SrLaAlO4 (I4mm, #107) by DFT-r2SCAN -> refractive indices for light polarised (across c) 1.996, refractive indices for light polarised (along c) 2.013; vs experimental value: SrLaAlO4 (alloy, I4/mmm): refractive index = 1.9754 (in the basal plane, ellipsometry at 488 nm), refractive index = 1.996 (along c, ellipsometry at 488 nm)
In3PS3 (Pmn21, #31) by DFT-r2SCAN -> refractive indices for light polarised (along a) 2.535, refractive indices for light polarised (along b) 2.509, refractive indices for light polarised (along c) 2.494
MoTeSe (R3m, #160) by DFT-r2SCAN -> refractive indices for light polarised (across c) 4.236, refractive indices for light polarised (along c) 2.801
Ba2Cu2TeSF2 (P4mm, #99) by DFT-r2SCAN -> refractive indices for light polarised (across c) 2.491, refractive indices for light polarised (along c) 2.088
CaZn2Ti2O7 (Imm2, #44) by DFT-r2SCAN -> refractive indices for light polarised (along a) 2.220, refractive indices for light polarised (along b) 2.109, refractive indices for light polarised (along c) 2.034
AlPS4 (P222) by DFT-r2SCAN -> refractive indices for light polarised (along a) 1.967, refractive indices for light polarised (along b) 1.992, refractive indices for light polarised (along c) 1.897
SrSn3S4 (Pm) by r²SCAN and r²SCAN+rVV10 -> refractive indices for light polarised (at θ = 18° from z and φ = 180° from x) 3.111, refractive indices for light polarised (at θ = 72° from z and φ = 0° from x) 3.319, refractive indices for light polarised (along b) 3.499
Ba2MoO3F4 (Cc, #9) by DFT-r2SCAN -> refractive indices for light polarised (along b) 1.691, refractive indices for light polarised (at θ = 51° from z and φ = 0° from x) 1.711, refractive indices for light polarised (at θ = 39° from z and φ = 180° from x) 1.871